DFT (LDA) run on HgS [P6₃/mmc, No. 194] finished: computed electronic band gap = 0.00 eV; vs experiment: HgS (cinnabar (alpha), P3121): band gap 2.1 eV (direct)
DFT-PBE run on TaNbC2 [P-6m2], P-6m2 order with 62% unlike pairs finished: formation energy per atom = -0.23 eV atom⁻¹
PET-OMat-S (machine-learned potential) run on B₄NPAs₂ [P4̄2m, No. 111] finished: B0 = 164 GPa
DFT-PBEsol run on PbBr₂, freestanding sheet finished: unit-cell parameter a = 4.373 Å, mean nearest-neighbor separation = 3.026 Å, thickness between the outermost atoms = 3.337 Å
PET-OMat-S+D3(BJ) (machine-learned potential) run on β-GaS, -1.6% biaxial strain parallel to (0001) finished: elastic strain energy = 4.777 meV atom⁻¹, average of the two in-plane principal stresses (tension taken as positive) = -2.293 GPa
DFT-PBE run on TaMo₂ [P3̄m1, No. 164] (remark: without LO-TO splitting) finished: maximum zone-center phonon frequency (no LO-TO splitting) = 223 cm⁻¹
DFT-PBE run on Li2Ag [P6/mmm] finished: formation energy per atom = -0.18 eV atom⁻¹
DFT-PBEsol run on PbGe₇ [P3m1, No. 156], under 2 GPa pressure finished: relative volume change = -3.159 %
DFT-PBE run on Te₃O₅Se₄ [Amm2, No. 38] (remark: doubtful: it includes the strain energy of another functional's geometry) finished: formation energy per atom = -0.24 eV atom⁻¹
revPBE run on BaCaNb₂O₆ [P4/mmm, No. 123], -1.5% biaxial strain parallel to (001) finished: mean atomic volume = 13.5 Å³ per atom
DFT-PBE run on Pb8S2Se3Te3 [Pmm2], -1% uniaxial strain along [001] finished: unit-cell parameter a = 4.456 Å, cell length b = 8.912 Å, lattice constant c = 12.79 Å, ρ = 7.654 g/cm³, mean nearest-neighbor separation = 2.983 Å, distance from tellurium to the closest atom in its first coordination shell = 3.093 Å
DFT (LDA) run on LiGaTe₂ [P4/mmm, No. 123] finished: computed electronic band gap = 0.00 eV; vs experiment: LiGaTe2 (chalcopyrite, I-42d): band gap 2.31 eV
PBE+D3(BJ) run on TiVS₄ [P3̄m1, No. 164], -1.6% biaxial strain parallel to (0001) finished: D(E) averaged from about 0.2 eV below to about 0.2 eV above EF = 0.454 states/eV per atom, spin polarization ratio near the Fermi energy = 6.21 %, highest spin moment of any atom = 0.486 μ_B, elastic strain energy = 4.400 meV atom⁻¹, average of the two in-plane principal stresses (tension taken as positive) = -2.566 GPa
RPBE run on 3C-SiC [F-43m], +1% biaxial strain in the (111) plane finished: computed minimum direct energy gap = 4.540 eV; vs experiment: unstrained SiC (3C, F-43m): smallest direct gap 6.0 eV (298 K)
DFT-PBEsol run on TaNb₃P₄ [P3m1, No. 156] (remark: doubtful) finished: D(E) averaged from about 0.2 eV below to about 0.2 eV above EF = 0.414 states/eV per atom
Stillinger-Weber (force field) run on Cd₃Hg₅S₈ [P3m1, No. 156] finished: modulus of rigidity (Hill average) = 29.94 GPa, Hill-averaged Young's modulus = 77.97 GPa, C11 = 107.9 GPa, C12 = 46.13 GPa, C13 = 42.39 GPa, C33 = 113.4 GPa
WC run on HgZn₄S₃Se₂ [Cm, No. 8] finished: mean atomic volume = 22.0 Å³ per atom
LAK run on SiGe [Pmma] finished: computed electronic band gap = 0.95 eV; vs experiment: Si0.5Ge0.5 (alloy, amorphous): optical gap 1.43 eV (film, hydrogenated a-Si,Ge:H, about 50 at.% Ge, magnetron sputtered, Tauc plot)
rev-vdW-DF2 run on LuZn₃PAs₂ [P6̄m2, No. 187], under uniaxial strain of -1% in the [0001] direction finished: mean atomic volume = 25.3 Å³ per atom
PBE+D3(BJ) run on In₄Te₃ [R3̄m, No. 166] finished: D(E) averaged from about 0.2 eV below to about 0.2 eV above EF = 0.469 states/eV per atom
HSE06@PBE run on HfSn₃O₈ [Pmmm, No. 47] finished: computed minimum direct energy gap = 3.045 eV
revTPSS run on CoNi₃Si₈ [Pmmm, No. 47], +1.5% biaxial strain parallel to (001) finished: D(E) averaged from about 0.4 eV below to about 0.4 eV above EF = 0.206 states/eV per atom
PET-OMat-S (machine-learned potential) run on rutile VO2 [P42/mnm] (remark: doubtful: it relaxed to a cell whose proportions differ from the given one's by over 8%) finished: mean atomic volume = 10.3 Å³ per atom; vs experiment: volume 9.77 Å³/atom (diffraction)
DFT-r2SCAN run on HfSnSi₂O₈ [Pm, No. 6], +3% biaxial strain parallel to (001) finished: conduction-band effective mass = 0.43 m_0